MgGeN2 (magnesium germanium nitride) (R-3m), -1.6% strain applied along the [0001] axis | PBE | V/N 9.6 Å³/atom
lanthanum iron oxide (LaFe7O12) (Im-3) | PBE+U | enthalpy of formation -1.88 eV/atom
NaLiClBr (R3m) | PBE | enthalpy of formation -1.71 eV/atom
Ag2AuIn (Fm-3m) | PET-OMat-S (machine-learned potential) | enthalpy of formation -0.06 eV/atom
AlB3Sb4 (C2/m) | r2SCAN | calculated E_g 0.00 eV
AuSbS2 (P4mm), +2.4% strain applied along the [110] axis | LDA | electronic DOS in a window of about ±0.2 eV centered on the Fermi energy 0.233 states/eV per atom | average v_F 10.44 10⁵ m/s
hexagonal mercuric oxide, -0.75% strain applied along the [1-100] axis | PBE+D3(BJ) (remark: doubtful) | static dielectric constant 12.3 [experimental value: unstrained HgO (Pnma): static permittivity 12.6 (298 K, red form, at 100 kHz)]
SiO2 (P6222), +2% biaxial strain in the (0001) plane | GLLB-SC | electron effective mass 0.56 m0 [experimental value: SiO2 (amorphous): electron mass 0.5 m_e (film, tunnelling effective mass, thermally grown thin oxide, Fowler-Nordheim tunnelling)]
ordered Mg2Sn0.5Si0.5O4 (P2/m), at 3 GPa | HSE06@PBE | calculated minimum direct band gap 5.270 eV
AgTe2Se (I4/mmm), -1.5% strain applied along the [001] axis | r2SCAN | cell parameter a 5.836 angstrom | c 6.045 angstrom | density ρ 7.131 g/cm^3 | mean nearest-neighbor separation 2.918 angstrom | shortest Te–neighbor distance in the first coordination shell 2.918 angstrom | maximum first-shell Te–neighbour separation r_max 3.023 angstrom
tungsten chromium antimonide (WCrSb2) (P-6m2), keeping the WMoSb2 lattice | PBEsol | electronic DOS in a window of about ±0.2 eV centered on the Fermi energy 0.839 states/eV per atom | average v_F 2.270 10⁵ m/s | spin polarization P close to the Fermi level 1.67 % | maximum local spin moment 2.682 Bohr magnetons
B2 TiCu (Pm-3m), started as CsCl type | r2SCAN | calculated E_g 0.00 eV
Lu-Pd-Ga compound Lu2PdGa8 (P4/mmm) | BLYP | electronic DOS in a window of about ±0.4 eV centered on the Fermi energy 0.393 states/eV per atom
AlPS4 (aluminum thiophosphate) (I222), biaxially strained by +0.8% in the (001) plane | HSE06 | calculated minimum direct band gap 3.722 eV
Mo6NiRh (Pm-3), +2% biaxial strain in the (110) plane | LDA | electronic DOS in a window of about ±0.2 eV centered on the Fermi energy 1.281 states/eV per atom
W3GeSi5 (Fmm2), -2% strain applied along the [001] axis | r2SCAN (remark: doubtful) | electronic DOS in a window of about ±0.2 eV centered on the Fermi energy 0.071 states/eV per atom
iron aluminum boride (Fe2AlB2) (Cmmm) | PBEsol | calculated E_g 0.00 eV [experimental value: band gap 0 eV (metallic, no gap)]
lead tin selenide (Pb6SnSe7) (I4/mmm) | PET-OMat-S (machine-learned potential) | V/N 29.7 Å³/atom
Al2CTe (R3m) | HSE06 | calculated minimum direct band gap 1.091 eV
InB4P5 (Cm) | PET-OMAD-S (machine-learned potential) | polycrystalline shear modulus in the Voigt-Reuss-Hill approximation 92.94 GPa | Young's modulus (Voigt–Reuss–Hill average) 226.1 GPa | VRH Poisson's ratio 0.216 | estimated Vickers hardness (empirical correlation) 14.03 GPa | speed of sound (longitudinal, polycrystalline) 8.193 km s⁻¹ | polycrystalline shear wave velocity 4.929 km s⁻¹
moschelite (mercurous iodide), at 2 GPa | rev-vdW-DF2 | hole effective mass (harmonic mean over directions) 0.382 m0
indium scandium oxide (InScO3) (P3m1), biaxially strained by -2.4% in the (11-20) plane | MACE-MPA-0 (machine-learned potential) | strain energy per atom 8.693 meV per atom | direction-averaged in-plane stress σ_ip (positive for tension) -4.872 GPa
ordered Hf0.2Ti0.8Se2 (P-3m1), biaxially strained by -3.6% in the (0001) plane | r2SCAN | electronic DOS in a window of about ±0.4 eV centered on the Fermi energy 0.264 states/eV per atom
ordered W0.5Mo0.5SeTe (P-6m2) | PBE+D3(BJ) | bulk modulus B 54 GPa